{"formula": "Ag2HfIn", "sg": "Fm-3m", "xc": "r2SCAN meta-GGA", "incompressibility [GPa]": 120}
{"formula": "ScNb3C4", "sg": "Pm-3m", "xc": "r2SCAN meta-GGA", "incompressibility [GPa]": 280}
{"formula": "Mg4FeO5", "sg": "C2/m", "xc": "r2SCAN+U", "incompressibility [GPa]": 159, "experimental value": "Mg0.8Fe0.2O (alloy, cubic B1 (rocksalt), high-spin, Fm-3m): bulk modulus = 158 GPa (300 K, synchrotron powder XRD in diamond-anvil cell)"}
{"formula": "η6-Sn4Cu5", "sg": "C2", "xc": "r2SCAN meta-GGA", "incompressibility [GPa]": 95}
{"formula": "FeMgPr2O6", "sg": "C2/m", "xc": "r2SCAN meta-GGA", "incompressibility [GPa]": 155}
{"formula": "ordered Mg0.5Zn0.5S", "sg": "P-4m2", "xc": "r2SCAN meta-GGA", "incompressibility [GPa]": 68}
{"formula": "AlCr3C2 MAX phase", "sg": "P6_3/mmc", "xc": "DFT (PBEsol)", "incompressibility [GPa]": 215}
{"formula": "Al4Ca2Si5O18", "sg": "Cccm", "xc": "r2SCAN meta-GGA", "incompressibility [GPa]": 128}
{"formula": "KMgP", "sg": "P4/nmm", "xc": "r2SCAN meta-GGA", "incompressibility [GPa]": 33}
{"formula": "1T-PdSe2", "sg": "P-3m1", "xc": "r2SCAN meta-GGA", "incompressibility [GPa]": 49}
{"formula": "GaCdAsS", "sg": "R3m", "xc": "r2SCAN+rVV10", "incompressibility [GPa]": 68}
{"formula": "K3Ag(SCN)4", "sg": "P21/c", "xc": "r2SCAN meta-GGA", "incompressibility [GPa]": 14}
{"formula": "NiNa4O4", "sg": "P-1", "xc": "r2SCAN+U", "incompressibility [GPa]": 56}
{"formula": "ThRe2Al2B", "sg": "P4/mmm", "xc": "r2SCAN meta-GGA", "incompressibility [GPa]": 178}
{"formula": "BaPtB2O6", "sg": "R-3", "xc": "r2SCAN meta-GGA", "incompressibility [GPa]": 120}
{"formula": "SnMg2GeP4", "sg": "I-4", "xc": "r2SCAN meta-GGA", "incompressibility [GPa]": 67}
{"formula": "HfSc8N6", "sg": "R-3", "xc": "r2SCAN meta-GGA", "incompressibility [GPa]": 135}
{"formula": "In3LaS6", "sg": "P2_1/m", "xc": "r2SCAN+rVV10", "incompressibility [GPa]": 73}
{"formula": "CeTl2Se3", "sg": "P2_1/m", "xc": "r2SCAN+rVV10", "incompressibility [GPa]": 32}
{"formula": "sigma-PtNb2", "xc": "r2SCAN meta-GGA", "incompressibility [GPa]": 226}
{"formula": "PtCu2Y2Ba3O10", "sg": "C2/m", "xc": "r2SCAN+U", "incompressibility [GPa]": 117}
{"formula": "FeAs2O6", "sg": "P-31m", "xc": "r2SCAN+U", "incompressibility [GPa]": 163}
{"formula": "Zn4TeSe2S", "sg": "I-42m", "xc": "r2SCAN+rVV10", "incompressibility [GPa]": 66}
{"formula": "ZrO2", "sg": "P21/m", "xc": "r2SCAN meta-GGA", "incompressibility [GPa]": 164, "experimental value": "ZrO2 (P21/c): bulk modulus = 187 GPa (single crystal, average of single-crystal elastic constants from Brillouin scattering)"}
{"formula": "KHf3Te6", "sg": "C2/m", "xc": "r2SCAN meta-GGA", "incompressibility [GPa]": 19}
{"formula": "defect chalcopyrite Ga2HgSe4", "xc": "r2SCAN+rVV10", "incompressibility [GPa]": 41, "experimental value": "bulk modulus = 39 GPa (powder, high-pressure XRD to 13.2 GPa in methanol-ethanol)"}
{"formula": "Hf3GeN", "sg": "Cmcm", "xc": "r2SCAN+rVV10", "incompressibility [GPa]": 185}
{"formula": "MnCuO3F", "sg": "C2/m", "xc": "r2SCAN+U+rVV10", "incompressibility [GPa]": 183}
{"formula": "LaPd2GeSb", "sg": "P4/nmm", "xc": "r2SCAN+rVV10", "incompressibility [GPa]": 112}
{"formula": "Nb4RbHO5", "sg": "P4/mmm", "xc": "r2SCAN meta-GGA", "incompressibility [GPa]": 148}
{"formula": "MgBaCl4", "sg": "I4_1/a", "xc": "r2SCAN+rVV10", "incompressibility [GPa]": 33}
{"formula": "AgMg2AlS4", "sg": "Pmn21", "xc": "r2SCAN+rVV10", "incompressibility [GPa]": 66}